DFT results

| crystal | space group | system | experiment | theory | remark | result |
|---|---|---|---|---|---|---|
| monoclinic Ge5 Nb1 Si1 Ti2 | C2 | external pressure of 2 GPa | - | r²SCAN | - | volume 15 Å³/atom |
| CSe2 | Cmce | - | - | r2SCAN+D3(BJ) | - | mean electron effective mass 1.13 m_e |
| hexagonal Ag1 Cu2 | P6$_{3}$/mmc | - | - | r²SCAN | - | density of states within about 0.2 eV of the Fermi level 0.266 states/eV per atom |
| orthorhombic S2 Sc2 Se1 | Immm | +1.5% shear deformation between [001] and [100] | - | HSE06 | - | mean electron effective mass 0.45 m_e |
| trigonal Al9 Cu4 Rh2 | P$\bar{3}$m1 | - | - | r²SCAN | - | formation energy -0.5 eV/atom |
| Al3BAs4 | Cm | - | - | SCAN | - | calculated band gap 1.1 eV |
| V3W5 | Im-3m | +2.4% uniaxial strain along [111] | - | PBEsol | doubtful | energy relative to the unstrained cell 6.631 meV/atom |
| tetragonal Mg1 Nb2 | I4/mmm | - | - | PBEsol | - | bulk modulus 95 GPa |
| quaternary Heusler CrFeCoGe | F-43m | - | - | HISS | doubtful | volume 13 Å³/atom |
| trigonal Pt1 S6 Sn2 | P$\bar{3}$m1 | - | - | PET-OMat-S+D3(BJ) (machine-learned potential) | - | bulk modulus 42 GPa |
| rhombohedral B2 Ge1 Mg1 O6 | R$\bar{3}$ | - | - | DD-PBE0 | - | calculated smallest direct gap 8.125 eV; median energy of the optical transitions 15.77 eV |
| hexagonal Hf1 N2 Si1 Zr4 | P$\bar{6}$m2 | +2.4% biaxial strain parallel to (0001) | - | PBEsol | - | density of states within about 0.2 eV of the Fermi level 0.627 states/eV per atom; energy relative to the unstrained cell 16.42 meV/atom; mean in-plane stress, positive in tension 6.460 GPa |
| tetragonal Cl1 Fe3 O8 Pb4 | P4/mmm | external pressure of 6 GPa | Cl1 Fe3 O8 Pb4 (P4mm) at ambient pressure: volume 14.70 Å³/atom (diffraction) | MACE-MPA-0 (machine-learned potential) | - | volume 14 Å³/atom |
| Zr2MnCu | Immm | -3% biaxial strain in the (001) plane | - | PBEsol | - | volume 16 Å³/atom |
| rhombohedral Mg4 O7 Zn3 | R$\bar{3}$m | - | - | PBEsol | - | formation energy -2.2 eV/atom |
| monoclinic Cr1 Fe1 Ru2 Ta2 | C2/m | uniaxial strain ∥ [100]: +4.5% | - | r²SCAN | doubtful | volume 15 Å³/atom |
| monoclinic Ca2 Mn1 O6 Sb1 | C2/m | - | - | PET-OMat-S+D3(BJ) (machine-learned potential) | not the ground state | volume 12 Å³/atom |
| monoclinic Ge1 O2 | C2/m | - | Ge1 O2 (phase not stated): formation enthalpy -580 kJ/mol (298 K) | r2SCAN+rVV10 | doubtful: it includes the strain energy of another functional's geometry | formation energy -1.7 eV/atom |
| LaRu2FeO6 | R3 | +2.4% biaxial strain in the (0001) plane | - | r²SCAN | - | net magnetic moment 0.7 μB/atom |
| trigonal Al2 As1 In1 N2 | P3m1 | - | - | AM05 | doubtful: it includes the strain energy of another functional's geometry | formation energy -0.4 eV/atom |
| tetragonal Ag1 Ga1 Te2 | I$\bar{4}$2d | uniaxial [110] strain of +1%, laterally clamped | unstrained Ag1 Ga1 Te2 (chalcopyrite, I-42d): band gap 1.32 eV (300 K) | HSE06 | - | calculated band gap 1.2 eV |
| trigonal S5 Sn3 Te3 Zr1 | P3m1 | external pressure of 1 GPa | - | rev-vdW-DF2 | - | calculated band gap 0.0 eV |
| orthorhombic Ge2 Ta1 | Pnma | uniaxial strain ∥ [100]: +1.5% | - | HSE06 | - | density of states within about 0.4 eV of the Fermi level 0.361 states/eV per atom |
| orthorhombic Te2 Ti1 | Cmce | - | - | rev-vdW-DF2 | - | reflectance at 589 nm 38.10 %; refractive index at 589 nm 2.835; extinction coefficient at 589 nm 1.901; refractive index at 193 nm 1.986; extinction coefficient at 193 nm 1.380 |